DFT results

HfTaNb$_{2}$N$_{4}$ (P4mm) by r2SCAN+SOC (remark: doubtful: it includes the strain energy of another functional's geometry) -> E$_{f}$ -1.3 eV atom⁻¹
AgMo$_{3}$ (P4/mmm) by EAM (force field) (remark: doubtful: it relaxed to a cell whose proportions differ from the given one's by over 8%) -> lowest optical phonon frequency at Γ (imaginary shown as negative) 137.0 cm^-1
SrTl (Pm$\bar{3}$m) by DFT (PBEsol) -> bulk modulus 30 GPa
NaTiSe2 (R-3m) by DFT (PBEsol) -> ρ 4.686 g cm⁻³, average distance from each atom to its closest neighbor 2.670 angstrom, lattice parameter a 3.648 angstrom, cell parameter along the c axis 21.11 angstrom, mean distance d$_{avg}$ of the 3 nearest atoms from the Se site 2.588 angstrom; vs lab value: a = 3.695 Å
rock-salt lanthanum monosulfide, -1.6% biaxial strain in the (001) plane by DFT (PBEsol) -> ρ 5.974 g cm⁻³, average distance from each atom to its closest neighbor 2.856 angstrom, minimum distance from S to its nearest neighbors 2.856 angstrom, distance from S to its farthest first-shell neighbor 2.912 angstrom, strain perpendicular to the (001) plane 0.328 %; vs lab value: unstrained LaS (cubic, Fm-3m): density = 5.61 g/cm³ (298 K)
ScInN$_{2}$ (P$\bar{4}$m2) by PET-OMat-S (machine-learned potential) -> E$_{f}$ -0.8 eV atom⁻¹
rutile SnO2 (P42/mnm), +0.5% uniaxial strain along [001] by DFT (PBEsol) -> lattice parameter a 4.764 angstrom, cell parameter along the c axis 3.233 angstrom, ρ 6.821 g cm⁻³, average distance from each atom to its closest neighbor 2.065 angstrom, minimum distance from O to its nearest neighbors 2.065 angstrom, distance from O to its farthest first-shell neighbor 2.077 angstrom; vs lab value: unstrained SnO2 (P42/mnm): a = 4.728, c = 3.18 Å (powder, X-ray diffraction), density = 7 g/cm³ (288 to 298 K)
lithium zinc nitride (F$\bar{4}$3m), +3% biaxial strain in the (111) plane by GW (G₀W₀@PBEsol) (remark: doubtful: a single step from semilocal orbitals may not be sound here) -> calculated VBM–CBM gap 1.1 eV; vs lab value: unstrained LiZnN (F-43m): band gap = 1.98 eV (photoacoustic spectroscopy)